formula  symmetry  system  method  remark  maximum local spin moment [μ_B]  experimental value
CmCl3  P63/m  -  r2SCAN  -  6.779  -
ordered Ba<sub>0.75</sub>Ca<sub>0.25</sub>Se  Cmmm  Se-site As (AsSe) (next to 5 Ba and 1 Ca), 1/16 substitution  PBEsol  doubtful: two programs disagree under PBEsol  0.546  -
Ba<sub>2</sub>La<sub>2</sub>CoTe<sub>2</sub>O<sub>12</sub>  R-3  -  B3PW91  -  2.708  ordered moment 0.63 μB (for Co, 1.6 K, powder neutron diffraction)
Na<sub>2</sub>FeBr<sub>4</sub>  Cmmm  -  optB86b-vdW+U  -  3.749  -
RhAg<sub>2</sub>F<sub>8</sub>  C2/m  (100)-oriented surface, t<sub>film</sub> = 14.5 Å  r2SCAN  -  0.974  -
Mg<sub>2</sub>NiO<sub>3</sub>  P-3m1  -  HISS  -  1.759  -
PdNiF<sub>6</sub>  R-3  (11-20)-oriented surface, t<sub>film</sub> = 12.3 Å  r2SCAN  -  1.705  -
In<sub>3</sub>GaAl<sub>3</sub>P<sub>7</sub>  Cm  neutral P-site vacancy (VP) (site 1 of 7), 42-atom supercell  r²SCANh  -  0.118  -
AmCl3  P63/m  (0001) surface, 8.2 Å film  MVS  -  5.964  -
TlMnAsI<sub>6</sub>  P312  (11-20)-oriented surface, t<sub>film</sub> = 11.0 Å  HSE06  -  4.496  -
KNa2CrO4  I-42m  -  HSE06  -  0.837  -
Ag<sub>2</sub>CrGaF<sub>8</sub>  Cmmm  (010)-oriented surface, t<sub>film</sub> = 3.8 Å  r²SCAN+rVV10  -  2.553  -
V<sub>2</sub>Ti<sub>2</sub>O<sub>7</sub>  C2/m  -  r2SCAN  -  1.628  -
Na2H4NiSe2O10  P-1  -  AK13  -  1.722  -
LiSrHTa2O7  Ama2  Ru substituting for Ta (6-fold site), 25% Ru  HISS  doubtful: differences from other cells or methods may come from unequal k-meshes, smearings or other settings  1.845  -
ZnMoF<sub>6</sub>  R-3  (11-20)-oriented surface, t<sub>film</sub> = 5.2 Å  PBEsol  -  1.112  -